Formula & Symmetry & Case & Functional & Remark & Energy of formation [eV/atom] & measured \\
\hline
WSnO$_5$ & Pm & - & PBE & - & -1.78 & - \\
Ni$_2$Co$_3$Ru & Pmmm & - & PBEsol & - & 0.10 & - \\
ZrPbO$_3$ & Amm2 & - & PBEsol & - & -2.59 & - \\
YPtBi & P42/mmc & - & SevenNet-0 (machine-learned potential) & - & -0.84 & - \\
rock-salt AgF & Fm-3m & - & PBEsol & - & -0.87 & formation enthalpy = -204.6 kJ/mol (rock salt (B1), 298.15 K) \\
Mg$_4$Pb$_4$S$_7$Se & Cm & - & PET-OMat-S (machine-learned potential) & - & -0.89 & - \\
NiCu2Al3 & P4/mmm & - & PBEsol & - & -0.36 & - \\
GaCuTe$_2$ & P4/mmm & - & PBEsol & - & -0.07 & GaCuTe2 (I-42d): formation enthalpy = -168.2 kJ/mol \\
Ni$_5$FeO$_6$ & C2/m & - & PBEsol & not the ground state; doubtful: it includes the strain energy of another functional's geometry & -0.72 & - \\
KClF$_2$ & R-3m & - & PET-MAD-S 1.6 (machine-learned potential) & - & -1.80 & - \\
SnAl$_2$O$_5$ & P-1 & - & PBE & - & -2.36 & - \\
CrMgO$_4$ & Cmcm & - & PBEsol & - & -2.21 & CrMgO4 (phase not stated): formation enthalpy = -318.3 kcal/mol \\
TiZrPb$_2$O$_6$ & Pmm2 & input geometry: Pmm2, No. 25 & r²SCAN & doubtful: it includes the strain energy of another functional's geometry & -2.66 & - \\
K2Mg2SbBi & P4mm & - & PBE & - & -0.54 & - \\
Sn$_2$HfPb$_3$O$_9$ & Cmmm & - & PBE & - & -1.76 & - \\
SnGe$_2$SiO$_8$ & Pmmn & - & r²SCAN & - & -2.06 & - \\
ε-FeSi-type NiSi & - & - & r²SCAN & - & -0.37 & NiSi (Pnma): formation enthalpy = -86.3 kJ/mol \\
AlGa$_2$N$_3$ & P6$_3$mc & - & optB88-vdW & - & -1.09 & - \\
AlGa$_2$ScO$_6$ & R3 & - & PBEsol & doubtful: it includes the strain energy of another functional's geometry & -2.60 & - \\
Al$_3$AsSb$_2$ & I-4m2 & - & r²SCAN+D3(BJ) & - & -0.31 & - \\
BiK$_4$PCl$_{12}$ & R-3m & - & PBEsol & - & -1.34 & - \\
AlB$_5$As$_6$ & P-6m2 & - & PBE+D3(BJ) & - & 0.65 & - \\
ReTaS$_4$ & P-6m2 & - & PBE & doubtful: it includes the strain energy of another functional's geometry & -0.75 & - \\
Si$_4$C$_3$Ge & P-4m2 & - & PBEsol & - & 0.06 & - \\